Simulation summary

crystal & space group & case & observed & theory & remark & result \\
\hline
white tin (Sn) & - & - & - & PW91 & - & DOS near EF (about ±0.2 eV) 0.510 states/eV per atom; ⟨vF⟩ 12.27 10⁵ m/s; direction-averaged Drude plasma frequency 8.858 eV; ħω_p,ab 9.201 eV; Drude plasma energy ħω_p along the c axis 8.129 eV; (ρλ)_avg over directions 8.456 10⁻¹⁶ Ω m² \\
AlB2-type TaB2 & P6/mmm & -1% biaxial strain in the (11-20) plane & - & DFT (LDA) & - & DOS near EF (about ±0.2 eV) 0.306 states/eV per atom; ⟨vF⟩ 9.226 10⁵ m/s; direction-averaged Drude plasma frequency 9.258 eV; (ρλ)_avg over directions 5.771 10⁻¹⁶ Ω m² \\
α-Zr & P6_3/mmc, No. 194 & (0001) in-plane biaxial strain of +1% & - & DFT (r2SCAN) & - & product of resistivity and electron mean free path in the ab plane 16.01 10⁻¹⁶ Ω m²; c-axis resistivity–mean free path product 12.07 10⁻¹⁶ Ω m²; E_strained − E_unstrained 2.552 meV/atom; mean in-plane stress (negative in compression) 1.625 GPa \\
hcp Ag & P6_3/mmc, No. 194 & +3% uniaxial deformation along [1-100] & - & EAM (force field) & - & E_strained − E_unstrained 4.617 meV/atom; σ (uniaxial, tension positive) 2.848 GPa \\
A15 V3Sn & - & - & - & LDA (VWN) & - & DOS near EF (about ±0.2 eV) 1.507 states/eV per atom \\
tetragonal TaHfC2 & P4/mmm, No. 123 & - & - & DFT (r2SCAN) & - & lowest Γ-point phonon frequency excluding acoustic modes (imaginary reported as negative) 159.8 cm⁻¹; phonon-induced electrical resistivity parallel to the basal plane at 300 K 19.95 μΩ cm; phonon contribution to the c-axis resistivity at 300 K 14.55 μΩ cm; total EPC strength λ 0.652; electron mean free path (EMFP) at 300 K 6.087 nm \\
cassiterite (SnO2) & - & uniaxial strain ∥ [001]: +1%, transverse dimensions constant & unstrained SnO2 (rutile, P42/mnm): highest zone-centre phonon 782 cm⁻¹ (single crystal, B2g) & PET-MAD-S 1.6 (machine-learned potential) & without LO-TO splitting & top zone-centre optical mode 749 cm⁻¹ \\
tetragonal LaScP2 & P4/mmm, No. 123 & - & - & DFT (r2SCAN) & - & DOS near EF (about ±0.4 eV) 0.127 states/eV per atom; mixing energy relative to LaP and ScP in the Fm-3m structure 197.4 meV/atom \\
zinc-blende GaP & F-43m & - & volume 20.24 Å³/atom (diffraction) & DFT-PBEsol & - & cell volume per atom 20 Å³/atom \\
cubic VRuSi & F-43m, No. 216 & - & - & DFT (r2SCAN) & - & DOS near EF (about ±0.2 eV) 1.498 states/eV per atom; ⟨vF⟩ 2.391 10⁵ m/s \\
rocksalt ZrC & - & - & shear modulus 173 GPa (298 K), Young's modulus 382 GPa (cubic, 293 K), C11 472 GPa (single crystal, 298 K, carbon-deficient, ZrC0.89 to ZrC0.94), C12 98.7 GPa (single crystal, 298 K, carbon-deficient, ZrC0.89 to ZrC0.94) & DFT-PBEsol & - & DOS near EF (about ±0.2 eV) 0.153 states/eV per atom; ⟨vF⟩ 5.633 10⁵ m/s; G_Hill 171.9 GPa; Hill-averaged Young's modulus 415.3 GPa; elastic constant C11 500.1 GPa; elastic constant C12 105.7 GPa \\
B2 YAu & Pm-3m & - & volume 22.54 Å³/atom (diffraction) & DFT-PBEsol & - & cell volume per atom 22 Å³/atom \\
hexagonal AlMoC2 & P-6m2, No. 187 & - & - & DFT-PBEsol & - & lowest Γ-point phonon frequency excluding acoustic modes (imaginary reported as negative) 230.6 cm⁻¹; phonon-induced electrical resistivity parallel to the basal plane at 300 K 10.24 μΩ cm; phonon contribution to the c-axis resistivity at 300 K 8.969 μΩ cm; electron mean free path (EMFP) at 300 K 15.40 nm \\
Li2HCl & P4/mmm & - & - & DFT-PBEsol & - & density 1.568 g/cm³; average nearest-neighbor distance 2.350 Å; mean interatomic distance between chlorine and its 6 nearest neighbouring atoms 2.371 Å; mean interatomic distance between hydrogen and its 6 nearest neighbouring atoms 2.371 Å \\
trigonal TiVCN & P3m1, No. 156 & - & - & DFT-PBE & - & E_f -0.9 eV/atom \\
tetragonal TiCu & P4/mmm, No. 123 & in the unit cell of TiAl & - & PW91 & doubtful & largest atomic spin magnetic moment 0.000 μB \\